Compound & Symmetry & System & experiment & Theory & Volume [Å³/atom] \\
\hline
ZnHfP2 & R3m & at 4 gigapascals & - & DFT (PBEsol) & 20.9 \\
wurtzite HgTe & - & - & HgTe (F-43m): volume = 33.85 Å³/atom (diffraction) & Stillinger-Weber (force field) & 33.7 \\